PbHg5S2Se4 in Cm by DFT-PBEsol -> V/N 28.6 Å^3/atom
Cr3SnO8 in C2/m, at a pressure of 9 GPa by MACE-MPA-0 (machine-learned potential) -> V/N 10.2 Å^3/atom
La3Ni2B2N3 in I4/mmm, +1.2% isotropic strain within the (001) plane by DFT-PBEsol -> V/N 13.9 Å^3/atom; vs lab value: unstrained La3Ni2B2N3 (I4/mmm): volume = 14.30 Å³/atom (diffraction)
Mo2IrCu in Pmm2, at a pressure of 8 GPa by PET-OMAD-S (machine-learned potential) -> V/N 13.6 Å^3/atom
barium aluminum tantalate in Fm-3m, initially C2/m by r2SCAN+D3(BJ) -> V/N 12.6 Å^3/atom
Na2PNO6 in Pm by DFT-PBEsol -> V/N 13.9 Å^3/atom
CoAg in P-6m2 by MACE-MPA-0 (machine-learned potential) -> V/N 14.7 Å^3/atom
KBaAu2Al2 in Cm by PET-OMat-S (machine-learned potential) -> V/N 26.9 Å^3/atom